Computed values

BiSb2Te3 [P-3m1] / DFT (r2SCAN) / bulk modulus B: 24 GPa
LiCo2Ga [I4/mmm] / DFT (r2SCAN) / bulk modulus B: 122 GPa
InNb3O9 [P21/c] / DFT (r2SCAN) / bulk modulus B: 117 GPa
HoIrSn [P-62m] / DFT (r2SCAN) / bulk modulus B: 133 GPa
Al2Te3 [Cc] / DFT (r2SCAN) / bulk modulus B: 27 GPa
Ta2CrB6 [P6/mmm] / r²SCAN+rVV10 / bulk modulus B: 278 GPa
Li2CaAu3 [P63/mmc] / DFT (r2SCAN) / bulk modulus B: 57 GPa
WMnP2 [P63/mmc] / DFT (r2SCAN) / bulk modulus B: 150 GPa
Ca3ScGaSi3O12 [Ia-3] / r²SCAN+U / bulk modulus B: 153 GPa
Sc2Pd3Sn [P-3m1] / DFT (r2SCAN) / bulk modulus B: 130 GPa
NaCl-type ScAs / DFT (r2SCAN) / bulk modulus B: 92 GPa
ErAl2Si2 [P-3m1] / DFT (r2SCAN) / bulk modulus B: 86 GPa
Li2Ag4In3 [C2/m] / DFT (r2SCAN) / bulk modulus B: 64 GPa
alpha-FeF3 / r²SCAN+U / bulk modulus B: 25 GPa [measured: bulk modulus 12 GPa (powder, high-pressure energy-dispersive X-ray diffraction)]
Ag8Zn4Sc3MoF28 [Pm] / DFT (r2SCAN) / bulk modulus B: 67 GPa
EuCuGa2 [Cmcm] / r²SCAN+rVV10 / bulk modulus B: 66 GPa
KGe3As3 [Pnma] / DFT (r2SCAN) / bulk modulus B: 21 GPa
Nb6GaC4 [Cmcm] / DFT (r2SCAN) / bulk modulus B: 239 GPa
zvyagintsevite (Pd3Pb) / DFT (r2SCAN) / bulk modulus B: 146 GPa
Y3Ni2In3 [P-62m] / DFT (r2SCAN) / bulk modulus B: 78 GPa
Bi4Cu4W7O29(SO3) [P1] / DFT (r2SCAN) / bulk modulus B: 72 GPa
Ru4Rh3 [P-3m1] / DFT (r2SCAN) / bulk modulus B: 312 GPa
Mg2CdZnS4 [I-42m] / r²SCAN+rVV10 / bulk modulus B: 66 GPa
Cu2GeTe3 [Cc] / DFT (r2SCAN) / bulk modulus B: 55 GPa